DFT results

[r2SCAN] ferroelectric LiNbO3 (R3c, rhombohedral): inverse absorption coefficient α⁻¹ at 30.4 nm from time-dependent density functional theory = 12.1 nm, inverse absorption coefficient α⁻¹ at 58.4 nm from time-dependent density functional theory = 8.4 nm, reflectance at a wavelength of 30.4 nm from time-dependent density functional theory = 1.2 %, reflectance at a wavelength of 58.4 nm from time-dependent density functional theory = 7.8 %
[an independent-particle absorption spectrum with spin-orbit coupling (PBE, with HSE06's shift)] α-BiB3O6 (C2), gap: HSE06, wavelength: 589, thickness: 500: constringence including spin-orbit effects = 34.4
[an independent-particle absorption spectrum (r2SCAN+rVV10, shifted to HSE06's gap)] Sr3SnCl8 (I4/mmm, tetragonal): birefringence (λ = 589 nm) = 0.002, n at 589 nm = 1.89, computed energy of the absorption threshold above the fundamental gap = 0.40 eV
[Boltzmann equation in PET-MAD, on a structure that the potential relaxed and DFT didn't] WSiO4 (C2/m, monoclinic), temperature: 300: coherence fraction κC/κL at room temperature (MLIP, BTE) = 1 %, MLIP-BTE ratio of four-phonon to total scattering for heat-conducting modes at room temperature = 2 %, cutoff MFP giving half of the total lattice thermal conductivity at room temperature by the BTE with a machine-learned force field = 150.1 nm
[r2SCAN] Al4SiC4 (P6_3mc, hexagonal): atomic volume = 11 Å^3/atom; vs measured: volume = 11.20 Å³/atom (298 K, diffraction)
[r2SCAN+rVV10] CaB2O4 (C2): static εr = 7
[r2SCAN] zinc-blende BP (F-43m): electronic contribution to the dielectric constant = 8.74, min. optical phonon freq. (Γ point) = 819 cm⁻¹, highest optical phonon frequency for q → 0 including the nonanalytic term = 823 cm⁻¹, 1/ε∞ − 1/ε_0 = 0.0011; vs measured: electronic permittivity = 7.8 (300 K)
[r2SCAN+rVV10] K3Au4Zn5 (R3m): heat of formation = -0.1 eV atom⁻¹
[r2SCAN+D4] tetragonal GeS2 (I-42d, tetragonal): ρ = 3.22 g/cm³, E_hull (compound itself excluded from the hull) = -117 meV per atom; vs measured: GeS2 (orthorhombic, Fdd2): density = 2.94 g/cm³ (287 K)
[r2SCAN] ZnCN2 (R3m, rhombohedral): computed energy band gap = 3.6 eV; vs measured: ZnCN2 (I-42d): band gap = 4.32 eV (indirect gap)
[r2SCAN] K2TlSb2 (Pnma, orthorhombic): computed energy band gap = 1.2 eV
[r2SCAN] LaAu2 (I4/mmm, tetragonal): net magnetization = 0.0 μB/atom